When Ga2O3 (C2/m) is measured, the volume is 10.44 Å³/atom (273 K, diffraction). Calculations on Rh2O3(II)-type gallium oxide with DFT (PBEsol) yield a volume of 9 Å³ per atom. With HSE06 hybrid DFT, we obtain for rhombohedral ordered In0.6Ga0.2Al0.2P (R3m) (fixed In3GaAlAs5 cell) a calculated direct band gap of 1.075 eV.